SnMg2Te4 [I-42m] by HSE06 -> E_f -0.6 eV per atom
ZnCu6O8 [Fm-3m] by PBEsol+DMFT -> largest paramagnetic-state d-shell local moment at long times 0.380 Bohr magnetons, max. d-shell μ_inst 0.881 Bohr magnetons, mass enhancement factor 2.873
Al4B2N4AsP [Cm], on the lattice of Ga4B2N4AsP by PBEsol -> electron effective mass m* 0.32 m_0
Cu3Se2 [R32] by OFR2 -> D(E) averaged from about 0.2 eV below to about 0.2 eV above EF 0.890 states/eV per atom
Zn4As3P5 [P1] by PET-OMat-S+D3(BJ) (machine-learned potential) -> bulk elastic modulus 67 GPa
Sb [Imma] by r²SCAN+D3(BJ) -> cell volume per atom 30 Å³ per atom; vs measured: Sb (R-3m): volume = 29.99 Å³/atom (78 K, diffraction)
SiO2 [I41/amd] by PBEsol -> crystal density 3.844 g/cc, average nearest-neighbor distance 1.766 Å, a-axis length 3.501 Å, c-axis length 8.471 Å, min. NN distance for Si 1.766 Å; vs measured: SiO2 (amorphous, fused quartz glass): density = 2.2 g/cm³ (293 K)
LuYSrF8 [C2] by HSE06 -> a-axis length 6.883 Å, length of lattice vector b 10.23 Å, c-axis length 4.206 Å, crystal density 5.757 g/cc, average nearest-neighbor distance 2.271 Å
La2Te2HF [P-6m2] by rSCAN -> hole eff. mass (directional harmonic avg.) 0.639 m_0
C18H4F4N4S4 [P-1], under 3 GPa by r²SCAN+rVV10 -> electron effective mass m* 1.41 m_0
Al3N2As [Cmc21], (001) plane strained biaxially by +0.75% by PBEsol -> electron effective mass m* 0.33 m_0
CuLa2N3 [Immm] by PBEsol -> magnetic moment per atom 0.0 Bohr magnetons per atom